Simulation summary

formula  symmetry  functional  atomic volume [Å3/atom]  measured
cubic magnesium germanide  -  HSE06 hybrid DFT  21.6  -
SrZn3  No. 166  DFT (PBEsol)  21.9  -
AuCuAgIn4  No. 1  MACE-MPA-0 (machine-learned potential)  22.2  -
α-PbO2-type germanium dioxide  No. 60  HSE06 hybrid DFT  9.1  GeO2 (P42/mnm): volume 9.20 Å³/atom (diffraction)